Sr4SeS3 [Pm-3m]; PET-OMAD-S+D3(BJ) (machine-learned potential); cell volume per atom 26 A^3/atom
monoclinic Co-Al compound CoAl6 [#12], (100) surface, film 12.9 angstroms in thickness; DFT (PBEsol) (remark: doubtful: it includes the strain energy of another functional's geometry); γ_surf 0.9 J/m^2
cubic lithium hydride LiH [#225], (110) surface, film 11.4 angstroms in thickness; r2SCAN meta-GGA; ionisation energy 4.6 eV
monoclinic lutetium tantalum niobium oxide Lu2TaNbO8 [#3], N incorporated on the O sublattice (N(O)) (site 2 of 4), 1 out of 16; r2SCAN+D3(BJ)-ATM; net spin magnetisation per cell 1 Bohr magnetons; highest spin magnetic moment among all atomic sites 0.530 Bohr magnetons
1T-NiTe2, (10-10) surface, film 10.0 angstroms in thickness; DFT-LDA (remark: doubtful); mean density of states in a window of roughly ±0.2 eV centred on EF 0.546 states/eV per atom
rhombohedral Li2HCl [#166], (11-20) surface, film 5.0 angstroms in thickness; HSE06@PBE; electron affinity (EA) 1.5 eV
hexagonal close-packed Ni, (10-10) surface, film 10.8 angstroms in thickness; DFT (PBE); electron work function 4.9 eV [measured: Ni (Fm-3m): work function 5.1 eV]
monoclinic Sn6SiGe3 [#6]; DFT (PBE) (remark: doubtful: it includes the strain energy of another functional's geometry); formation energy per atom 0.1 eV atom⁻¹
C, F at a substitutional site (F(C)) in a sheet, at an equibiaxial in-plane strain of +3.2%, 1 of every 32 replaced; SevenNet-l3i5 (machine-learned potential); energy of substitution 4.0 eV
wurtzite AlP [P63mc], (10-10) surface, 10.1 Å film; MS2; electron affinity (EA) 3.8 eV
r-BN [#160], ultrathin sheet, number of layers: 3; non-SCC DFTB+LJ (tight binding); calculated lowest direct bandgap 3.938 eV [measured: BN (hexagonal (h-BN), P63/mmc): smallest direct gap 6.45 eV (film, doped, 300 K, photocurrent excitation spectroscopy)]
Sr2CaF6 [P-3m1]; DFT-LDA; cell volume per atom 14 A^3/atom
orthorhombic titanium vanadium manganese boride TiVMn2B2 [#42]; DFT (PBEsol); magnetic moment 0.1 μB per atom
tetragonal Cd2SSe [#129], As incorporated on the S sublattice (As(S)), 1 out of 8; DFT-LDA (remark: doubtful: it includes the strain energy of another functional's geometry); energy of substitution 1.9 eV
monoclinic Sb2SeTe2 [#6], ultrathin sheet, 1-layer slab; HSE06@PBE; calculated bandgap energy 1.1 eV [measured: bulk Sb2SeTe2 (R-3m): band gap 0.34 eV (296 K, optical transmission)]
monoclinic Pt-Au-Cu compound Pt3Au2Cu [#12]; EAM (force field); cell volume per atom 15 A^3/atom
rhombohedral Rh-Co-Ni compound RhCo4Ni2 [#160], (11-20) surface, film 6.4 angstroms in thickness; DFT (PBE); mean density of states in a window of roughly ±0.2 eV centred on EF 1.299 states/eV per atom; spin polarization P close to the Fermi level -59.96 %; highest spin magnetic moment among all atomic sites 1.988 Bohr magnetons
tetragonal SrTiO3 [#140]; DFT (PBEsol); average electronic part of the relative permittivity 6.373; n∞ (orientational average) 2.524 [measured: SrTiO3 (Pm-3m): electronic permittivity 6.2 (from n squared); SrTiO3 (cubic, Pm-3m): refractive index 2.41 (298 K)]
rhombohedral ruthenium palladium silicide RuPdSi4 [#166], As incorporated on the Si sublattice (As(Si)) (10-fold site), 1 out of 16; DFT (PBE); energy of substitution 0.4 eV
tetragonal CdTeMoO6 [#113], ultrathin sheet, number of layers: 2; rev-vdW-DF2; electron affinity (EA) 5.2 eV
monoclinic tantalum niobium oxide TaNbO5 [#6], neutral H interstitial (H(i)), supercell of 28 atoms; r2SCAN meta-GGA; net spin magnetisation per cell 1 Bohr magnetons; highest spin magnetic moment among all atomic sites 0.377 Bohr magnetons
orthorhombic titanium zirconium niobium oxide Ti2ZrNbO8 [#21]; DFT (PBE); formation energy per atom -3.0 eV atom⁻¹
tetragonal strontium silver silicide SrAg2Si2 [#139], neutral missing Si atom (v(Si)), supercell of 25 atoms; r2SCAN meta-GGA; mean density of states in a window of roughly ±0.4 eV centred on EF 0.332 states/eV per atom
tetragonal cadmium indium gallium selenide CdInGaSe4 [#82]; DFT (PBE); ρ 5.124 g/cm3; nearest-neighbor distance averaged over all atoms 2.516 Å; a 5.859 Å; c 11.57 Å; average distance between In and its 4 nearest neighbours 2.641 Å; average distance between Ga and its 4 nearest neighbours 2.456 Å
Mg2BrCl3 [C2/m], sheet, 1 layer; PBEsol+D3(BJ); ionisation energy 8.2 eV
rhombohedral TiHfCN [#160], Pb incorporated on the Hf sublattice (Pb(Hf)), 1 out of 7; WC; mean density of states in a window of roughly ±0.4 eV centred on EF 0.312 states/eV per atom
rhombohedral Ga [#166], (0001) surface, film 6.1 angstroms in thickness; rev-vdW-DF2 (remark: doubtful); electron work function 4.1 eV [measured: Ga (Cmce): work function 4.16 eV (mean of literature values, surface cleanliness less certain)]
trigonal aluminum vanadium carbide AlVC2 [#156], W incorporated on the vanadium sublattice (W(V)) (5-fold site), ε_biaxial = +2%, strain plane (0001) in the ordered-cell basis, doping level 1/8; SevenNet-0 (machine-learned potential); energy of substitution 0.4 eV
hexagonal ZrSiC2 [#186], (10-10) surface, film 11.7 angstroms in thickness; MACE-MPA-0 (machine-learned potential) (remark: doubtful: the cells may differ in a second way, such as a distortion that only some of them made, so their differences needn't come from the stated change); γ_surf 0.8 J/m^2
MoN, (11-20) film, about 9 Å thick, with Nb for the outermost Mo; DFT (PBEsol); mean density of states in a window of roughly ±0.2 eV centred on EF 0.647 states/eV per atom
orthorhombic Ag-Cu-Sn compound Ag3Cu3Sn2 [#25], neutral missing Sn atom (v(Sn)) (site 2 of 2), biaxial ε∥ = -0.75%, (100) plane in the ordered lattice's basis, cell size 32 atoms, μi at pure-element values; r2SCAN meta-GGA (remark: doubtful: it includes the strain energy of another functional's geometry); E_f 0.6 eV
Zr6CN5 [P2/m], neutral Zr vacancy (site 1 of 4), 24-atom cell, from the pure elements; DFT (PBEsol); E_f 3.8 eV